optB86b-vdW gives a sheet of 1T-TiTe2 (space group P-3m1) (layer count 1) a theoretical band gap E_g of 0.00 eV. As measured, bulk TiTe2 (P-3m1) has a band gap of 0 eV (metallic, no gap).
HSE06@PBE gives Al2PSb (space group R3m) a theoretical band gap E_g of 1.06 eV.
PBE0@PBE gives Bi2Sb2SeSTe4 (space group Cm) a theoretical band gap E_g of 1.04 eV.
PBE0@PBE predicts that the (010) surface of LiInSe2 (space group Pna21) (4.3 Å film) has a theoretical band gap E_g of 3.88 eV. As measured, bulk LiInSe2 (Pna21) has a band gap of 2.85 eV.
PBE0@PBE gives ZrGeO4 (space group I41/a) a theoretical band gap E_g of 6.75 eV.
PBE+D3(BJ) gives a (11-20) slab of Zn2SSe (space group R3m) (thickness t = 3.9 Å) a theoretical band gap E_g of 2.67 eV.
DFT-PBE predicts that a sheet of HfZrSeS3 has a theoretical band gap E_g of 0.81 eV.
HSE06@PBE predicts that Ca3BN3 (space group P4/mmm) has a theoretical band gap E_g of 1.59 eV.
HSE06@PBE predicts that zhangpeishanite (BaFCl) has a theoretical band gap E_g of 6.87 eV.
DFT-PBE predicts that a (1 1 0) slab of hafnium tantalum carbide HfTa2C3 (space group I4/mmm) (thickness t = 4.5 Å) has a theoretical band gap E_g of 0.00 eV.
HSE06@PBE predicts that Ca2NCl (space group R-3m) has a theoretical band gap E_g of 3.69 eV.
DFT-r2SCAN gives δ-Ni2Al3 a theoretical band gap E_g of 0.00 eV.
HSE06@PBE predicts that SnGeO4 (space group P2_1/c) has a theoretical band gap E_g of 2.44 eV.
PBE0@PBE predicts that a (0 0 1) slab of cubic RuTe2 (thickness t = 6.5 Å) has a theoretical band gap E_g of 1.62 eV. When bulk RuTe2 (Pa-3) is measured, the band gap is 0.39 eV (single crystal, optical absorption).
HSEsol gives 3R-MoSe2 (space group R3m) a theoretical band gap E_g of 1.19 eV. In the lab, MoSe2 (R3m) shows an optical gap of 1.54 eV (nanostructure, 1 layer, photoluminescence).
WC gives a sheet of vanadium chloride VCl3 a theoretical band gap E_g of 0.00 eV.
DFT-PBE predicts that Hf2GeSiO8 (space group I-4) has a theoretical band gap E_g of 4.64 eV.
DFT-PBE predicts that LiMg2 intermetallic (space group P6_3/mmc) has a theoretical band gap E_g of 0.00 eV.
DFT-PBEsol gives a (1 0 0) slab of Zr2Ni2In intermetallic (space group P4/mbm) (thickness t = 10.7 Å) a theoretical band gap E_g of 0.00 eV.
PBE+D3 gives a sheet of alpha-SnO (space group P4/nmm) (1 layer) a theoretical band gap E_g of 2.95 eV. In experiments on SnO (P4/nmm), the optical gap is 4.2 eV (nanostructure, 1 layer, electron energy-loss onset).
HSE06@PBE predicts that a sheet of GeS2 (space group P4_2/nmc) (layer count 1) has a theoretical band gap E_g of 2.56 eV. In the lab, bulk GeS2 (amorphous) shows an optical gap of 3.07 eV.
DFT-PBE gives the (11-20) surface of GaAlPSb (space group R3m) (6.2 Å film) a theoretical band gap E_g of 0.19 eV.
DFT-r2SCAN predicts that a (11-20) slab of In5P4As (space group R3m) (thickness t = 8.5 Å) has a theoretical band gap E_g of 1.52 eV.
B3LYP gives BiK2SbF12 (space group Cmmm) a theoretical band gap E_g of 5.52 eV.